trigonal MoN4TiZn2 (P3m1); r2SCAN; mean atomic volume 10.5 Å^3/atom
trigonal GaGeO3 (P-31m); r2SCAN; mean atomic volume 12.4 Å^3/atom
Co2GaTaS6 (I-4m2); r²SCAN+rVV10; mean atomic volume 17.1 Å^3/atom
MgMn2Ga (I4/mmm); r2SCAN; mean atomic volume 15.7 Å^3/atom
NO2 (R-3); rev-vdW-DF2; mean atomic volume 12.8 Å^3/atom [measured: NO2 (P21/c): volume = 13.54 Å³/atom (228 K, diffraction)]
Mo3Te5 (C2/m); r²SCAN+rVV10; mean atomic volume 25.4 Å^3/atom
monoclinic CFeO4Tl (P21/c); r²SCAN+U; mean atomic volume 13.5 Å^3/atom
monoclinic Bi3InTe6 (C2/m); r²SCAN+rVV10; mean atomic volume 34.1 Å^3/atom
orthorhombic GaSbSn2 (Pmn21); r²SCAN+rVV10; mean atomic volume 31.6 Å^3/atom
orthorhombic AlFe24Si17Ti6 (Immm); r2SCAN; mean atomic volume 10.7 Å^3/atom
hexagonal GST (P-3m1); r²SCAN+D4; mean atomic volume 31.5 Å^3/atom
monoclinic NbO5Ti2 (C2); r²SCAN+U; mean atomic volume 10.9 Å^3/atom
monoclinic ScPS4 (scandium thiophosphate) (C2/c); r²SCAN+rVV10; mean atomic volume 23.6 Å^3/atom
rhombohedral AlCuLa2O6 (R32); r²SCAN+U; mean atomic volume 11.2 Å^3/atom
hexagonal AgBaP (P63/mmc); HSEsol; mean atomic volume 25.2 Å^3/atom [measured: volume = 25.76 Å³/atom (diffraction)]
monoclinic CdCu2SeSnTe3 (Cm); r²SCAN+rVV10; mean atomic volume 28.3 Å^3/atom
rhombohedral AlBBe3Mn (R3m); r2SCAN; mean atomic volume 8.6 Å^3/atom
Cu2SnPS4F (P-1); r²SCAN+rVV10; mean atomic volume 19.7 Å^3/atom
monoclinic PSbV (C2/m); r²SCAN+rVV10; mean atomic volume 17.7 Å^3/atom
trigonal CoNi2Sb4Ti (P3m1); r²SCAN+rVV10; mean atomic volume 18.6 Å^3/atom
triclinic CoO5Sr2Y (P-1); r²SCAN+U; mean atomic volume 13.2 Å^3/atom
orthorhombic CuSnW2 (Pmm2); r2SCAN; mean atomic volume 17.9 Å^3/atom
rhombohedral Cs4HgP2 (R-3m); r²SCAN+rVV10; mean atomic volume 43.7 Å^3/atom
NiSiO4 (P-1); r²SCAN+U; mean atomic volume 11.5 Å^3/atom